First-principles data

[HSE06] MgNiO2 [P4/mmm]: maximum absolute local magnetic moment on Ni (atomic-sphere integration) = 1.67 Bohr magnetons
[r2SCAN] YVO4 [Cmcm]: shear elastic modulus = 36.2 GPa, E = 93.0 GPa, Poisson's ratio σ = 0.28, ρ_calc = 3.78 g/cm3, bulk modulus = 63.5 GPa, universal anisotropy = 1.3 [experiment: YVO4 (I41/amd): Young's modulus = 133 GPa, Poisson's ratio = 0.33 (single crystal, Nd-doped), density = 4.22 g/cm³ (298 K), bulk modulus = 130 GPa (powder, high-pressure X-ray diffraction in nitrogen)]